Calculated properties

PET-OMAD-S (machine-learned potential) run on hexagonal MoN (space group No. 194), -1.6% biaxial strain in the (0001) plane finished: energy relative to the unstrained cell = 9.648 meV/atom, mean in-plane stress, positive in tension = -10.17 GPa
B3LYP run on Sn4SSe3 (space group Pm) finished: calculated band gap = 1.7 eV [observed: Sn4SSe3 (alloy, Pnma): band gap = 0.99 eV (77 K)]
PW91 run on WTaS4, sheet, +4.5% uniaxial strain along a shortest lattice vector finished: density of states within about 0.2 eV of the Fermi level = 0.390 states/eV per atom
HSE06@PBE run on BiLiCl4, sheet, +0.75% biaxial strain in its plane finished: electron affinity = 4.4 eV
SevenNet-l3i5 (machine-learned potential) run on orthorhombic GaInAsN (space group No. 24) finished: lowest optical phonon at the zone centre (negative if imaginary) = 69.20 cm⁻¹
PET-OMat-S (machine-learned potential) run on ZrMoCSi (space group R3m) finished: volume = 15 Å³/atom
LDA run on tetragonal BiCuN2 (space group No. 122) finished: density of states within about 0.2 eV of the Fermi level = 0.445 states/eV per atom
mBJ run on 15R-SiC (space group No. 160), -1% biaxial strain in the (0001) plane finished: electron effective mass = 0.39 m_e [observed: unstrained SiC (15R, R3m): electron mass = 1 m_e]
r²SCAN run on orthorhombic Co2Mg4O7 (space group No. 36) finished: magnetic moment = 0.0 μB/atom
PBE+U run on monoclinic V3CrTl2O8 (space group No. 12) finished: formation energy = -2.0 eV/atom
PBEsol run on tetragonal Au2LiNaSe2 (space group No. 99) finished: volume = 20 Å³/atom
PBEsol run on HFeO2 (space group Pmn21), +2.4% biaxial strain in the (001) plane, other dimensions held finished: density of states within about 0.2 eV of the Fermi level = 0.497 states/eV per atom, spin polarisation near the Fermi level = -98.06 %, largest spin moment on one atom = 0.911 μB, energy relative to the unstrained cell = 10.63 meV/atom, mean in-plane stress, positive in tension = 10.16 GPa [observed: HFeO2 (Pnma): ordered moment = 4.45 μB (for Fe, at 15 K, by neutron diffraction, on a powder)]
PBE run on Pt2Mo-type Ni2Mo (space group No. 71), +2% biaxial strain in the (001) plane, other dimensions held finished: density of states within about 0.2 eV of the Fermi level = 0.773 states/eV per atom, mean Fermi velocity = 3.682 10⁵ m/s, energy relative to the unstrained cell = 16.29 meV/atom, mean in-plane stress, positive in tension = 10.17 GPa
LDA run on In4PAs3 (space group I-42m) finished: formation energy = -0.2 eV/atom
PET-OMat-S (machine-learned potential) run on LiMgP (space group P4/nmm) finished: lowest optical phonon at the zone centre (negative if imaginary) = -112.0 cm⁻¹
MACE-MPA-0 (machine-learned potential) run on tetragonal SiO2 (space group No. 139), +0.5% biaxial strain in the (001) plane finished: volume = 18 Å³/atom [observed: unstrained SiO2 (P3121): volume = 12.58 Å³/atom (diffraction)]